Computed values

[r2SCAN] ordered Sn0.5Ge0.5HfO3, atomically thin sheet, +1.5% in-plane biaxial strain (remark: doubtful: two programs disagree under PBEsol): energy relative to the unstrained cell = 4.900 meV/atom
[r2SCAN] Mn2Fe3Co3 [Pmm2]: magnetic moment = 2.38 μB/atom
[r2SCAN] alpha-trimagnesium diantimonide, (0001)-plane biaxial strain: -2.25%: lowest optical phonon at the zone centre (negative if imaginary) = 81.84 cm⁻¹
[r²SCAN+D3(BJ)] β-gallium monosulfide, P63/mmc before relaxation: density = 3.931 g/cm³, mean distance to the nearest neighbour = 2.325 Å, lattice constant a = 3.575 Å, lattice constant c = 15.54 Å, shortest distance from Ga to another atom = 2.325 Å [measured: density = 3.86 g/cm³ (298 K), a = 3.586 Å (GaS type)]
[MS2] Cu3Au-type MnNi3: volume = 10.9 Å³/atom [measured: volume = 11.60 Å³/atom (diffraction)]
[TPSS] Ge2PbC3 [No. 156], -2.25% [0001] uniaxial strain: computed band gap = 0.00 eV
[HSE06] Fe2AsI, sheet, +1% uniaxial strain in its plane, at right angles to a shortest lattice vector, other dimensions held: magnetic moment = 1.64 μB/atom
[LDA] Ag5InSnSb [No. 25]: lowest optical phonon at the zone centre (negative if imaginary) = 47.55 cm⁻¹
[PBE] ZnBi [No. 61]: density of states within about 0.4 eV of the Fermi level = 0.140 states/eV per atom
[PBEsol] L21 Ni2MnSn, (111)-plane biaxial strain: -2.25%: magnetic moment = 0.98 μB/atom [measured: unstrained Ni2MnSn (L2_1 Heusler, Fm-3m): saturation moment per atom = 0.995 μB]
[PBE0@PBE] SnCSi2O8 [No. 5], at 4 GPa: computed smallest direct gap = 5.574 eV
[PBEsol] PbSnHf2O6 [No. 123]: lattice constant a = 4.101 Å, lattice constant c = 8.201 Å, density = 9.378 g/cm³, mean distance to the nearest neighbour = 2.218 Å